Computed values

Task: estimate the PBE result for Ta2NbCN2 (space group Imm2) (+2% biaxial strain in the (001) plane, other dimensions held).
Answer: computed band gap 0.00 eV

Task: estimate the PBEsol result for tetragonal hafnium oxide (uniaxial [001] strain of +3%).
Answer: mean transverse strain -0.304 %

Task: estimate the PBEsol result for CoNiSi4 (space group R-3m).
Answer: lattice constant a 3.768 Å, lattice constant c 18.50 Å, density 5.034 g/cm³ and mean distance to the nearest neighbour 2.290 Å

Q: What does PBE give for AlN (space group F-43m)?
A: The static dielectric constant is 8.4.
When AlN (F-43m) is measured, the static permittivity is 8.07 (film, from the ellipsometric dielectric function).

Task: estimate the PET-OMat-S+D3(BJ) (machine-learned potential) result for rhombohedral SnSi7C8 (space group R3m) (-1% isotropic strain within the (0001) plane).
Answer: volume 10.7 Å³/atom

Q: What does r2SCAN+rVV10 give for tetragonal ZnO (zinc oxide) (space group P4/mmm)?
A: The volume is 13.5 Å³/atom.
Measurements on ZnO (P63mc) find a volume of 11.80 Å³/atom (diffraction).

Q: What does PBE give for Si7C (space group Amm2) (-3.6% biaxial strain in the (001) plane)?
A: The density of states within about 0.2 eV of the Fermi level is 0.114 states/eV per atom, the energy relative to the unstrained cell is 27.36 meV/atom and the mean in-plane stress, positive in tension is -6.926 GPa.

Q: What does BLYP+D3 give for orthorhombic MgGeAs2 (magnesium germanium arsenide) (space group Pna21)?
A: The electron effective mass is 0.07 m_e.

Task: estimate the LDA result for Hf2ZrSe6 (space group P-31m) (at 6 GPa).
Answer: volume 20.9 Å³/atom

Q: What does PBEsol give for hexagonal ThPtPb (space group P-62m)?
A: The volume is 23.9 Å³/atom.

Task: estimate the rSCAN result for tetragonal VO (vanadium monoxide) (space group I4/mmm) (remark: doubtful: the cell isn't fully relaxed).
Answer: largest spin moment on one atom 2.499 μB

Task: estimate the r2SCAN result for trigonal Pb3Si (space group P3m1).
Answer: volume 35.8 Å³/atom

Task: estimate the LDA (VWN)+U result for a two-dimensional crystal of CoCl2 (cobalt chloride) (uniaxial strain of +1% parallel to the shortest primitive vector).
Answer: largest spin moment on one atom 2.663 μB

Q: What does PBE give for trigonal CdHgS2 (space group P3m1) (-1.2% isotropic strain within the (10-10) plane)?
A: The lowest optical phonon at the zone centre (negative if imaginary) is 35.37 cm⁻¹.

Task: estimate the PBE result for InGaScAlO6 (space group Cm) (+1.2% biaxial strain in the (001) plane).
Answer: electron effective mass 0.34 m_e

Task: estimate the PBE result for orthorhombic YHf2Ta (space group Pmm2).
Answer: volume 23.1 Å³/atom